Calculated properties

* NbSi5C6 (P3m1): PET-OMat-S (machine-learned potential) ΔEf -0.1 eV atom⁻¹
* Li4SrN2 (I41/amd): PBE+D3(BJ) (remark: doubtful: it includes the strain energy of another functional's geometry) ΔEf -0.6 eV atom⁻¹
* 4H-tin(IV) sulfide: PBE+D3(BJ) softest optical mode frequency at q = 0 (negative if unstable) 28.84 cm⁻¹, mean electronic dielectric constant ε∞ 8.241; vs experiment: SnS2 (P-3m1): electronic permittivity 7.6 (in the basal plane)
* NbSF2 (P4/mmm): PBEsol ΔEf -2.1 eV atom⁻¹